First-principles data

We ran r2SCAN+rVV10 on NaLaSe2 (R-3m) (temperature: 300) and found that its maximum directional lattice thermal conductivity at room temperature from the Boltzmann transport equation with r2SCAN is 4.31 W m⁻¹ K⁻¹, its κ_L (avg., isotopically pure, 300 K, r2SCAN-BTE) is 3.46 W m⁻¹ K⁻¹, its r2SCAN BTE 4ph share of heat-carrying phonon scattering at room temperature is 13 % and its phonon mean-free-path at a normalised accumulated thermal conductivity of 0.5 at room temperature (Peierls–Boltzmann equation, r²SCAN) is 19.4 nm.
When Ca2H2Te3 (C2/m) (ISPIN = 1) is calculated with r2SCAN+rVV10, the ρ_calc is 4.08 g cm⁻³ and the cohesive energy of the solid is 3.27 eV per atom.
When PSc3 (Pnma) is calculated with DFT-r2SCAN, the ρ_calc is 3.34 g cm⁻³, the energy above the lowest-energy combination of other phases is -2 meV/atom, the cohesive energy of the solid is 4.76 eV per atom and the total DOS at the Fermi energy is 0.53 per eV per atom.
When FeSeZr (F-43m) is calculated with DFT-HSE06, the computed band gap is 1.10 eV.
We ran r2SCAN+rVV10 on TlPbPS4 (Pnma) and found that its ρ_calc is 5.41 g cm⁻³, its energy above the lowest-energy combination of other phases is 6 meV/atom and its cohesive energy of the solid is 3.59 eV per atom. As measured, TlPbPS4 (Pnma) has a density of 5.405 g/cm³ (orthorhombic, X-ray density).
When lithium orthoniobate (Li3NbO4) (Pmmn) is calculated with DFT-HSE06, the optical dielectric constant is 3.27, the min ω_opt(Γ) is 42 cm⁻¹, the maximum zone-center phonon frequency with LO-TO splitting is 885 cm⁻¹ and the mean polar phonon frequency is 43 cm⁻¹.
When Ge2I2Te (P-3m1) is calculated with r2SCAN+rVV10, the formation energy per atom is -0.18 eV per atom.
When LuCr2Ga (Fm-3m) is calculated with r2SCAN+rVV10, averaged at 300 K, the average hole effective mass is 0.70 m_0.
We ran DFT-r2SCAN on Ge3La (R-3m) and found that its ρ_calc is 6.75 g cm⁻³, its energy above the lowest-energy combination of other phases is 101 meV/atom, its cohesive energy of the solid is 4.36 eV per atom and its total DOS at the Fermi energy is 0.43 per eV per atom.
When InNa3O8P2 (P21/c) is calculated with the static χ⁽²⁾, static, by perturbation theory, the maximum static SHG coefficient for parallel polarizations is 0.00 pm/V and the powder average of the second-order non-linear coefficient d at zero frequency is 0.00 pm/V.
We ran DFT-r2SCAN on pyrargyrite (Ag3SbS3) (R3c) and found that its net spin moment is 0.00 μB per atom.
When CsHfLiTe3 (Cmcm) is calculated with DFT-HSE06, the computed band gap is 1.00 eV.
We ran DFT-r2SCAN on Li3Sc(BO3)2 (P1) and found that its mean atomic volume is 9.3 Å^3/atom. Experiment gives Li3Sc(BO3)2 (P21/c) a volume of 9.69 Å³/atom (293 K, diffraction).
We ran G0W0@r2SCAN on F2KN3P2 (P31m) and found that its computed difference between the direct and fundamental G0W0 band gaps without excitonic effects is 0.59 eV.
We ran r2SCAN+rVV10 on NaO6Ti2Tm (Pmn21) (remark: 4f moments left out) and found that its net spin moment is 0.00 μB per atom.
We ran r2SCAN+rVV10 on thallium monotelluride (TlTe) (Fm-3m) and found that its formation energy per atom is -0.22 eV per atom. As measured, TlTe (I4/mcm) has a formation enthalpy of -45 kJ/mol (at 298 K, by electromotive force measurements).
When magnesium thiogallate (MgGa2S4) (P-3m1) is calculated with optB86b-vdW, the mean atomic volume is 20.9 Å^3/atom. Experimentally, MgGa2S4 (C2/c) has a volume of 20.81 Å³/atom (diffraction).
We ran anisotropic Eliashberg theory in PBEsol on AuCu3-type In3Th and found that its superconducting critical temperature T_c (anisotropic Migdal–Eliashberg) is 0.0 K.
When CuO4Tb2 (I4/mmm) is calculated with PBEsol, harmonic, the PBEsol frequency of the lowest zone-center optical mode (imaginary given as negative) is 104 cm⁻¹, the highest zone-centre vibrational frequency in PBEsol neglecting LO–TO splitting is 585 cm⁻¹, the lowest phonon frequency at cell-doubling q-points (PBEsol, negative if imaginary) is -122 cm⁻¹, the PBEsol frequency of the most unstable phonon mode (negative, or 0 if no mode is unstable) is -122 cm⁻¹ and the highest phonon frequency calculated with PBEsol is 612 cm⁻¹.
We ran r2SCAN+rVV10 on La3NTl (Pm-3m) and found that its computed band gap is 0.00 eV.
When P2RbRu2 (I4/mmm) is calculated with DFT-r2SCAN, the resistivity ρ at 300 K is 22.7 uOhm cm.
When RbNaSe (P4/nmm) is calculated with DFT-r2SCAN, the r2SCAN starting-point direct band gap is 2.71 eV.
When Mg2CrB6 (P6/mmm) is calculated with DFT-r2SCAN, the ρ_calc is 3.40 g cm⁻³, the cohesive energy of the solid is 5.14 eV per atom and the total DOS at the Fermi energy is 0.23 per eV per atom.
When B2 YRh (Pm-3m) is calculated with DFT-r2SCAN, the resistivity ρ at 300 K is 5.9 uOhm cm.
We ran the Bethe-Salpeter equation for an X-ray absorption spectrum (on r2SCAN's bands) on lithium borohydride (LiBH4) (F-43m) and found that its BSE absorption cross-section at the first Li K-edge peak is 28.18 Mb.
We ran DFT-r2SCAN on Ba3PtHg (I4mm) and found that its formation energy per atom is -0.58 eV per atom.
We ran DFT-HSE06 on sodium hydrosulfide (NaHS) (R3m) and found that its computed smallest direct band-gap energy E_g,dir is 4.48 eV.
When As2O5 (P212121) is calculated with DFT-r2SCAN, the mean atomic volume is 12.2 Å^3/atom. When it is measured, the volume is 12.07 Å³/atom (diffraction).
We ran DFT-r2SCAN on FeMoTi2 (Fm-3m) and found that its maximum local moment m_max is 2.11 Bohr magnetons, its saturation magnetization is 0.25 T and its magnitude of the spin polarization at the Fermi level is 48 %.
When AlInO3 (P63/mmc) is calculated with DFT-HSE06, the net spin moment is 0.00 μB per atom.
When KGeIF2 (P21/m) is calculated with DD-r2SCANH with spin-orbit coupling, the computed band gap is 5.21 eV.
When ordered AlI1.5Br1.5 (P31m) (temperature: 300, doping: 19) is calculated with scattering in proportion to the density of states in r2SCAN with spin-orbit coupling, the n-type Seebeck coefficient S (10¹⁹ cm⁻³, 300 K, DOS-proportional scattering) is -202 μV K⁻¹ and the thermoelectric power for 10¹⁹ holes/cm³ at room temperature in the DOS scattering model is 309 μV K⁻¹.